Crystal, Space group, Theory, Remark, Enthalpy of formation [eV atom⁻¹], experiment
Al7N2P5, R3m, HSE06, doubtful: it includes the strain energy of another functional's geometry, -0.7, -
Rb3SeF, Pm-3m, PBEsol, -, -1.7, -
ScHf2NbO8, I-4, PBEsol, -, -3.3, -
Cd3Hg3Se2Te4, Cm, rev-vdW-DF2, doubtful: it includes the strain energy of another functional's geometry, -0.3, -
LiCaN, P4_2/mmc, HSE06, doubtful: it includes the strain energy of another functional's geometry, -0.6, "LiCaN (Pnma): formation enthalpy = -217 kJ/mol (powder, high-temperature oxide melt drop solution calorimetry)"
WAgPtNi, I-4m2, HSE06, -, 0.3, -
Rh3P3I5Cl, P31m, rVV10, -, -0.6, -
AuPdCuSn, I-4m2, LDA, -, -0.2, -
Ca2Pd2Li, Immm, r2SCAN, -, -0.6, -
RbAgSb2S4, C2, MS2, doubtful: it includes the strain energy of another functional's geometry, -0.4, -
Ti4ZnInP2, P-6m2, HSE06, -, -0.7, -
YScRuAg, P4mm, vdW-DF2, -, -0.5, -
Ta3Ga4, Immm, GAM, -, -0.3, -
Ag4Br3I, I-42m, LDA, doubtful: it includes the strain energy of another functional's geometry, -0.4, -
VNiGa, I4mm, LDA, doubtful: it includes the strain energy of another functional's geometry, -0.3, -
TiSe2Br2, C2/m, vdW-DF-C09, -, -1.2, -
ScAu2Zn, P4/mmm, LDA, doubtful: it includes the strain energy of another functional's geometry, -0.6, -
Ag3PS4, Pmn21, r²SCAN+D3(BJ), -, -0.3, -
ZrVAs2, P6_3mc, r2SCAN, not the ground state, -0.9, -
Ti2TaW2N5, P3m1, LDA, -, -1.3, -
V4SiC2P, P-6m2, r²SCAN+D3(BJ)-ATM, -, -0.7, -
double perovskite strontium aluminum tantalate, -, vdW-DF-C09, -, -3.4, -
Be2Sn2PAs3, C2, HSE06, -, -0.3, -
TiCuAl, Imma, LDA, doubtful: it includes the strain energy of another functional's geometry, -0.3, -